First-principles data

DFT-PBE predicts that L10 FeNi [P4/mmm] has a magnetic moment of 1.58 μB per atom. In experiments on Fe0.5Ni0.5 (alloy, Fm-3m), the saturation moment per atom is 1.65 μB (magnetisation).
DFT-PBEsol predicts that rhombohedral ordered HgSe<sub>0.5</sub>Te<sub>0.5</sub>(11-20) [R3m] (9.0-Å-thick slab) has an ionization energy of 5.09 eV.
DFT-PBE gives orthorhombic HfN<sub>4</sub>Nb<sub>3</sub>(100) [Imm2] (7.5-Å-thick slab) a surface energy of 2.46 J/m².
DFT-r2SCAN predicts that a substitutional fluorine impurity at the oxygen site (site 1 of 2) in tetragonal LiMnNbO<sub>4</sub> [P4<sub>3</sub>22] (1 out of 16) (remark: doubtful: it includes the strain energy of another functional's geometry) has a substitution energy of 0.99 eV.
PBEsol+D3(BJ) predicts that a substitutional iodine impurity at the bromine site in rhombohedral ordered CsCl<sub>0.5</sub>Br<sub>0.5</sub> [R-3m] (1 out of 7) (remark: doubtful: it includes the strain energy of another functional's geometry) has a substitution energy of 0.46 eV.
PBE0@PBE gives a two-dimensional (2D) nanosheet of rhombohedral ordered In<sub>0.5</sub>Ga<sub>0.5</sub>S<sub>0.5</sub>Se<sub>0.5</sub> [R3m] (thickness 1 layer) an ionization energy of 6.72 eV.
PBE+U predicts that tetragonal NbO<sub>4</sub>V(110) [I4<sub>1</sub>md] (4.7-Å-thick slab) has a magnetic moment of 0.33 μB per atom.
DFT-r2SCAN predicts that bct In has a bulk modulus of 42 GPa. Measurements on it find a bulk modulus of 41.1 GPa (fct).
WC predicts that orthorhombic CoNiSi<sub>2</sub>(010) [Pmn2<sub>1</sub>] (15.4-Å-thick slab) has a surface energy of 2.99 J/m².
DFT-r2SCAN gives monoclinic HfSe<sub>2</sub>(001) [P2<sub>1</sub>/c] (6.6-Å-thick slab) a calculated band gap of 1.72 eV. In experiments on bulk HfSe2 (1T octahedral layered, P-3m1), the band gap is 1.13 eV.
PBE+D3(BJ) predicts that a two-dimensional (2D) nanosheet of 4H-CdI<sub>2</sub> (number of layers: 2) has a cleavage energy of 0.22 J/m².
HSEsol gives trigonal ordered InAs<sub>0.5</sub>Sb<sub>0.5</sub>(11-20) [P3m1] (6.8-Å-thick slab) an ionization energy of 5.45 eV.